formula  symmetry  functional  result  observed
Hf7SiO16  F-43m  r²SCAN  ρ 9.85 g/cm3; energy above the lowest-energy combination of other phases 89 meV/atom; cohesive energy (E$_{coh}$) 7.57 eV/atom  -
Sn$_{2}$CuIr$_{2}$ZrHfLi  R3m  r2SCAN+rVV10  ρ 12.03 g/cm3; energy above the lowest-energy combination of other phases 45 meV/atom; cohesive energy (E$_{coh}$) 5.75 eV/atom  -
MnPtRh$_{2}$O$_{6}$ (manganese platinum rhodium oxide)  R3  r2SCAN+U  net spin moment 0.00 μB/atom  -
NiTi$_{2}$O$_{5}$ (nickel titanium oxide)  Cmcm  r2SCAN+U  frequency of the lowest Γ-point optical mode 109 1/cm  -
Rb$_{20}$Ge$_{5}$O$_{4}$  I222  GGA-PBEsol  atomic volume 56.6 Å^3/atom  -
ScLu$_{2}$LaBa$_{3}$O$_{9}$  I4mm  HSE  theoretical smallest valence-to-conduction band separation at the same k-point 3.85 eV  -
Y2W3O12  Pba2  r²SCAN  aa component of the lattice thermal conductivity tensor at 300 K (BTE with r2SCAN force constants) 1.00 W/mK; κ$_{lat}$,b (300 K, BTE, r2SCAN) 1.06 W/mK; lattice thermal conductivity along the c axis at 300 K (BTE, r2SCAN) 0.87 W/mK; phonon mean free path at 50% cumulative lattice thermal conductivity at 300 K (BTE, r2SCAN) 18.3 nm; average LTC at 300 K excluding isotope scattering, from r2SCAN Boltzmann transport calculations 0.98 W/mK; 4ph scattering rate Γ$_{4ph}$ normalised by the total rate for heat-carrying modes at 300 K (BTE with r2SCAN force constants) 34.5 %  -
skutterudite RhSb$_{3}$  -  r²SCAN  formation energy from the elements -0.44 eV/atom  formation enthalpy -135.2 kJ/mol, or -0.3503 eV/atom (powder, high-temperature direct synthesis calorimetry)